DFT results

* FeCo₃ intermetallic (space group Pm3̄m, no. 221): PBE volume 11 Å³ per atom
* CsInP₂S₆ (space group Imm2, no. 44): PBEsol volume 26 Å³ per atom
* SnGeSiS₆ (space group P2, no. 3): PBEsol (remark: doubtful: the result may have an error that comes from the set-up or the analysis) mean radius of the first coordination shell around the sulfur site 2.235 Å
* ScB2N3 (space group Cmcm), at 4 GPa: rev-vdW-DF2 lattice parameter a 2.692 Å, unit-cell edge length b 15.74 Å, c-axis lattice parameter 5.146 Å, mass density 3.308 g/cm^3, mean nearest-neighbour (NN) spacing 1.537 Å
* hafnium zirconium tin selenide HfZrSn₂Se₈ (space group C2, no. 5): PBEsol m_e* 0.63 m₀
* hcp Pd (space group P63/mmc): PET-MAD-S 1.6 (machine-learned potential) bulk modulus K 169 GPa; vs observed: Pd (Fm-3m): bulk modulus = 180.8 GPa (298 K, isothermal)
* ilmenite LiNbO₃, -0.75% biaxial strain in the (0001) plane: HSE06@PBE calculated energy band gap 5.9 eV; vs observed: unstrained LiNbO3 (R3c): optical gap = 3.8 eV (single crystal, onset of fundamental absorption, approximate)
* TaSi₂CGe₂ (space group P3m1, no. 156), at 6 GPa: PBEsol (remark: doubtful: the cells may differ in a second way, such as a distortion that only some of them made, so their differences needn't come from the stated change) lattice parameter a 2.963 Å, c-axis lattice parameter 11.57 Å, mass density 7.445 g/cm^3, mean nearest-neighbour (NN) spacing 2.193 Å, smallest first-neighbour distance of germanium 2.388 Å, longest Ge bond length in the first coordination shell 2.677 Å
* Cd₂PI (space group R3m, no. 160), -1.5% biaxial strain in the (0001) plane, other dimensions held: PBE+D3 strain energy 4.965 meV per atom, mean in-plane stress σ_∥ (positive = tensile) -1.639 GPa
* Sb₂Te₃, 2D sheet: revPBE+D3(BJ) lowest ω_opt(Γ) (< 0 if imaginary) 51.30 cm⁻¹
* Al₁₂P₆As₃BiSb₂ (space group P1, no. 1): r2SCAN (remark: doubtful: it includes the strain energy of another functional's geometry) enthalpy of formation -0.5 eV per atom
* Ga3AlAs3Sb (space group Pmm2): PET-MAD-S 1.6 (machine-learned potential) (remark: without LO-TO splitting) highest Γ-point phonon frequency 369 cm⁻¹
* Ag₂CuSn intermetallic (space group P3m1, no. 156), at 8 GPa: PBEsol volume 16 Å³ per atom
* In₂Ga₂PBi₃ (space group Pmm2, no. 25): PET-MAD-S 1.6 (machine-learned potential) volume 32 Å³ per atom
* tungsten ruthenium silicide WRuSi (space group F4̄3m, no. 216): MACE-MPA-0 (machine-learned potential) shear modulus (VRH average) 78.80 GPa, Hill Young's modulus E_H 215.3 GPa, C11 353.8 GPa, C12 225.9 GPa, C44 90.57 GPa, Poisson's ratio (Hill) 0.366
* Co₂Ni₂GeSi₃ (space group Pm, no. 6): RPBE calculated energy band gap 0.0 eV
* lead magnesium iodide PbMg₂I₆ (space group R3m, no. 160), -0.8% uniaxial strain along [0001]: LDA m_e* 0.48 m₀
* InB5P6 (space group P-62m): GFN1-xTB (tight binding) calculated energy band gap 0.0 eV
* K₄HgCS (space group R3m, no. 160): PBEsol lattice parameter a 5.373 Å, c-axis lattice parameter 25.05 Å, mass density 3.190 g/cm^3, mean nearest-neighbour (NN) spacing 2.693 Å, smallest first-neighbour distance of mercury 1.995 Å, longest Hg bond length in the first coordination shell 1.995 Å
* LaB6 (space group Pm-3m): PET-MAD-S 1.6 (machine-learned potential) shear modulus (VRH average) 90.97 GPa, Hill Young's modulus E_H 220.1 GPa, C11 297.0 GPa, C12 40.93 GPa, C44 72.17 GPa, Poisson's ratio (Hill) 0.210; vs observed: Young's modulus = 488 GPa, C11 = 453.3 GPa (single crystal, 300 K, sound velocity), C12 = 18.2 GPa (single crystal, 300 K, sound velocity), C44 = 90.1 GPa (single crystal, 300 K, sound velocity), Poisson's ratio = 0.2
* MnFeNi₆ intermetallic (space group P4/mmm, no. 123): PBE lattice parameter a 3.559 Å, c-axis lattice parameter 7.108 Å, mass density 8.538 g/cm^3, mean nearest-neighbour (NN) spacing 2.499 Å, smallest first-neighbour distance of nickel 2.493 Å, longest Ni bond length in the first coordination shell 2.536 Å
* MnCoPd intermetallic (space group P3m1, no. 156): MACE-MPA-0 (machine-learned potential) volume 14 Å³ per atom
* LiTe₂O₆ (space group Fd3̄m, no. 227): PBEsol average DOS within approximately ±0.4 eV of the Fermi level 0.074 states/eV per atom
* cadmium zinc sulfide CdZn₅S₆ (space group P3m1, no. 156), +1.5% biaxial strain in the (0001) plane: MACE-MPA-0 (machine-learned potential) volume 22 Å³ per atom
* Dy2Ni12As7 (space group P-6): PBE volume 14 Å³ per atom
* indium aluminum nitride InAlN₂ (space group P3m1, no. 156), -1.5% uniaxial strain along [0001]: PBEsol volume 13 Å³ per atom
* rock-salt ScSe (space group Fm3̄m, no. 225), +2.4% uniaxial strain along [111]: MACE-MPA-0 (machine-learned potential) volume 20 Å³ per atom; vs observed: unstrained ScSe (Fm-3m): volume = 20.09 Å³/atom (diffraction)
* manganese cobalt copper antimonide Mn₂CoCuSb₂ (space group P4̄m2, no. 115), +3% biaxial strain in the (100) plane, other dimensions held: MACE-MPA-0 (machine-learned potential) strain energy 17.95 meV per atom, mean in-plane stress σ_∥ (positive = tensile) 5.031 GPa
* SnGe₂S₃ (space group Cm, no. 8): PBEsol mean S-site bond distance (CN = 6) 2.765 Å
* cadmium zinc telluride CdZnTe₂ (space group R3m, no. 160): MACE-MPA-0 (machine-learned potential) volume 33 Å³ per atom
* Ge₃SiO₈ (space group Cmmm, no. 65), +1.5% biaxial strain in the (100) plane: r2SCAN volume 9 Å³ per atom
* lithium sodium chloride LiNaCl₂ (space group R3̄m, no. 166), at 9 GPa: revPBE+D3 calculated energy band gap 6.8 eV